r2SCAN gives LiPdIO$_6$ (P$\bar{3}$1c, #163) a V/N of 12 Å³/atom.
r2SCAN predicts that MnAu$_2$Sn$_6$ (Immm, #71) has a V/N of 25 Å³/atom.
r2SCAN gives Mg$_2$Rh$_9$Ir (P4/mmm, #123) a V/N of 14 Å³/atom.
r2SCAN gives Rb$_2$LaMg$_3$F$_{12}$ (R$\bar{3}$m, #166) a V/N of 15 Å³/atom.
r2SCAN predicts that ZrZn$_2$Al (P4/mmm, #123) has a V/N of 17 Å³/atom.
r2SCAN gives Nb$_3$Mn$_2$Ga$_3$ (Immm, #71) a V/N of 16 Å³/atom.
r2SCAN+rVV10 predicts that PaHBr$_6$ (P$\bar{1}$, #2) has a V/N of 31 Å³/atom.
r2SCAN+rVV10 gives KTl2In3Br6 (C2/m) a V/N of 34 Å³/atom.
r2SCAN gives Sc$_4$Au$_2$In$_5$ (P2/m, #10) a V/N of 22 Å³/atom.
r2SCAN+rVV10 gives C$_{10}$H$_{12}$N$_4$O$_5$S$_2$Zn (C2/c, #15) a V/N of 10 Å³/atom.
r2SCAN gives YScGe (P$\bar{6}$2m, #189) a V/N of 23 Å³/atom.
r2SCAN predicts that Be (P63/mmc) has a V/N of 8 Å³/atom. Measurements on Be (P63/mmc) find a volume of 8.11 Å³/atom (diffraction).
r2SCAN+rVV10 predicts that MgPtCl6 (C2/m) has a V/N of 23 Å³/atom.
r2SCAN gives Y$_4$Ru$_3$In (P4/mmm, #123) a V/N of 21 Å³/atom.
r2SCAN predicts that Nb$_2$AuGa (P4/mmm, #123) has a V/N of 17 Å³/atom.
r2SCAN+rVV10 predicts that NbS$_3$Br (C2/m, #12) has a V/N of 22 Å³/atom.
r2SCAN+U predicts that SrLaCoMnO$_6$ (Cm, #8) has a V/N of 11 Å³/atom.
r2SCAN+rVV10 predicts that TiH$_2$Se$_2$ (C2/m, #12) has a V/N of 19 Å³/atom.
r2SCAN gives Ti$_2$Mn$_3$Fe (R$\bar{3}$m, #166) a V/N of 13 Å³/atom.
r2SCAN predicts that CeRh$_2$Si (Cmcm, #63) has a V/N of 18 Å³/atom. Measurements on it find a volume of 18.22 Å³/atom (diffraction).
r2SCAN predicts that MgZrPt$_6$ (P4/mmm, #123) has a V/N of 16 Å³/atom.
r2SCAN predicts that Ag$_2$InGa$_2$ (P6$_3$/mmc, #194) has a V/N of 20 Å³/atom.
r2SCAN gives Li$_3$NdBi$_2$S$_6$ (C2/m, #12) a V/N of 22 Å³/atom.
r2SCAN+rVV10 predicts that Rh(O$_2$)F$_4$ (P$\bar{1}$, #2) has a V/N of 14 Å³/atom.